First-principles data

Cu3SbS4 [Amm2], Ima2 order / DFT-PBEsol (remark: doubtful: a label or description may not fit the structure that was computed) / volume: 18 Å³/atom; vs experiment: Cu3SbS4 (I-42m): volume 19.55 Å³/atom (diffraction)